Computed values

We ran DFT-HSE06 on Lu₂TeS₂ (R3̄m, No. 166) and found that its calculated band gap is 2.4 eV.

When CdCaRb₂F₆ (I4/m, No. 87) is calculated with DD-r²SCANH with spin-orbit coupling, the calculated band gap is 10.6 eV.

We ran DD-r²SCANH with spin-orbit coupling on Ba₃Ge₂Si₂Te (I4̄2m, No. 121) and found that its calculated band gap is 1.2 eV.

We ran DFT-HSE06 on Tl₂NaSbTe₃ (P2₁3, No. 198) and found that its calculated band gap is 1.1 eV.

We ran DFT-HSE06 on Mg₂CaAsP (P3m1, No. 156) and found that its calculated band gap is 2.0 eV.

When RuZrGa₁₄Bi₈O₃₆ (P2, No. 3) is calculated with r²SCANh, the calculated band gap is 1.7 eV.

When KLiGeAs2 (I-4m2) is calculated with DFT-HSE06, the calculated band gap is 0.3 eV.

We ran r²SCAN+rVV10 on Cs₂SiCl₄ (Pnma, No. 62) and found that its calculated band gap is 3.6 eV.

We ran DFT-HSE06 on Ni₈OSe₁₅ (Cm, No. 8) and found that its calculated band gap is 1.2 eV.

We ran DFT-HSE06 on Li11Ti5O16 (P-1) and found that its calculated band gap is 4.1 eV.

We ran DFT-r2SCAN on Na2Ta6C7 (R-3m) and found that its calculated band gap is 0.0 eV.

When Ru₈BeY₇Ca₈Sr₈O₄₈ (P1, No. 1) is calculated with DFT-HSE06, the calculated band gap is 0.4 eV.

We ran DFT-HSE06 on Sn₂Sr₃Se₂S₃ (R3̄m, No. 166) and found that its calculated band gap is 1.3 eV.

We ran DFT-r2SCAN on MgSr₂TeO₆ (I4/m, No. 87) and found that its calculated band gap is 3.5 eV.

We ran vdW-DF-cx on NiB₃₆N₃₆ (C2/m, No. 12) and found that its calculated band gap is 2.2 eV.

We ran DFT-HSE06 on InMg₂N (P6₃/mmc, No. 194) and found that its calculated band gap is 0.0 eV.

When Pt₄HgTe₃ (Pm, No. 6) is calculated with r²SCAN-L, the calculated band gap is 0.0 eV.

When SmP₃O₉ (C222₁, No. 20) is calculated with r²SCAN+rVV10 (remark: 4f levels left out), the calculated band gap is 6.3 eV.

We ran DFT-HSE06 on IrPO₄ (Cmcm, No. 63) and found that its calculated band gap is 2.8 eV.

We ran DD-r²SCANH on CoLiC₄O₄ (P4̄3m, No. 215) and found that its calculated band gap is 7.5 eV.

We ran DFT-HSE06 on Ga₃InSe₅ (P3m1, No. 156) and found that its calculated band gap is 1.3 eV.

When HfAgF₇ (P2₁, No. 4) is calculated with DFT-HSE06, the calculated band gap is 2.7 eV.

We ran DFT-HSE06 on SnLa₂Se (R3̄m, No. 166) and found that its calculated band gap is 0.0 eV.

We ran DFT-HSE06 on ZnInSnN3 (C222) and found that its calculated band gap is 0.9 eV.

When SnCdRb₂Te₄ (I4̄2m, No. 121) is calculated with DFT-HSE06, the calculated band gap is 1.5 eV.

When B2AsP (P-4m2) is calculated with DFT-HSE06, the calculated band gap is 1.8 eV.

When SnInF₇ (P2₁, No. 4) is calculated with evGW0, the calculated band gap is 8.1 eV.

When AuMg₂LuO₄ (P3̄m1, No. 164) is calculated with HSEsol, the calculated band gap is 3.3 eV.

We ran DFT-r2SCAN on Ir₅Th₂Na₂Si₅ (P4/nmm, No. 129) and found that its calculated band gap is 0.0 eV.

We ran DFT-HSE06 on IrEr₆I₁₀ (P1̄, No. 2) (remark: 4f levels left out) and found that its calculated band gap is 0.5 eV.

We ran vdW-DF3-opt2 on Bi₂Se₃ (P6₃mc, No. 186) and found that its calculated band gap is 0.2 eV. Experimentally, Bi2Se3 (quintuple-layer structure, R-3m) has a band gap of 0.3 eV (ARPES).

When Tl₃RbCl₂F₂ (R3̄m, No. 166) is calculated with r²SCAN+rVV10, the calculated band gap is 2.7 eV.